Compound, Symmetry, System, Functional, Calculated Eg [eV], lab value
Ge1 N4 Si2, "Pm, monoclinic", -1.6% biaxial strain parallel to (100), PBE+D3(BJ), 3.63, -
Ba2 O6 Sn1 Zr1, "C2/m, monoclinic", same cell size and shape as Pb₂ZrSnO₆, r2SCAN meta-GGA, 4.17, "unstrained BaZr0.5Sn0.5O3 (alloy, Pm-3m): band gap = 4.2 eV (UV-vis diffuse reflectance at room temperature)"